- TiNa$_{2}$TeO$_{6}$ [R3]: PBEsol (remark: without LO-TO splitting) highest Γ-point phonon frequency 670 1/cm
- LaKSeTe [R3m]: HSE06 m$_{e}$* 0.55 m_0
- FrNa4Br5 [Immm]: PBEsol lowest zone-centre optic mode frequency (negative when imaginary) -47.68 1/cm, mean electronic dielectric constant ε$_{∞}$ 2.901, direction-averaged n(0) 1.703
- NbTaN$_{2}$ [Amm2]: AM05 density of states N(E) averaged over approximately E$_{F}$ ± 0.4 eV 0.198 states/eV per atom, mixing energy relative to NbN and TaN in the P63/mmc structure -5.999 meV atom⁻¹
- TiRu5 [Cmmm]: RPA@r²SCAN E$_{form}$ -0.09 eV atom⁻¹
- PtHgCl$_{6}$ [C2/m]: vdW-DF lowest zone-centre optic mode frequency (negative when imaginary) 39.19 1/cm
- orthorhombic perovskite potassium metaniobate, (010) plane strained biaxially by -0.8%: r²SCAN ε(0) 71.1; vs experimental value: unstrained KNbO3 (perovskite, Amm2): static permittivity = 700 (298 K)
- Al$_{4}$TaTi$_{3}$ [C2/m]: BEEF-vdW E$_{form}$ -0.38 eV atom⁻¹
- TeSeO$_{4}$ [Ima2]: HSE06 calculated band gap 4.31 eV
- GaAuLaCa [F$\bar{4}$3m]: HSE06 density of states N(E) averaged over approximately E$_{F}$ ± 0.2 eV 0.510 states/eV per atom, ⟨v$_{F}$⟩ 5.928 10⁵ m/s
- Y$_{2}$GeMoO$_{8}$ [I$\bar{4}$]: PBEsol E$_{form}$ -2.74 eV atom⁻¹
- SrTiO3 [R-3], +3% biaxial strain in the (10-10) plane: PBEsol lowest zone-centre optic mode frequency (negative when imaginary) 120.2 1/cm, mean electronic dielectric constant ε$_{∞}$ 4.629, direction-averaged n(0) 2.151; vs experimental value: unstrained SrTiO3 (cubic perovskite, Pm-3m): electronic permittivity = 5.1 (single crystal, ellipsometry), refractive index = 2.38 (single crystal, n0)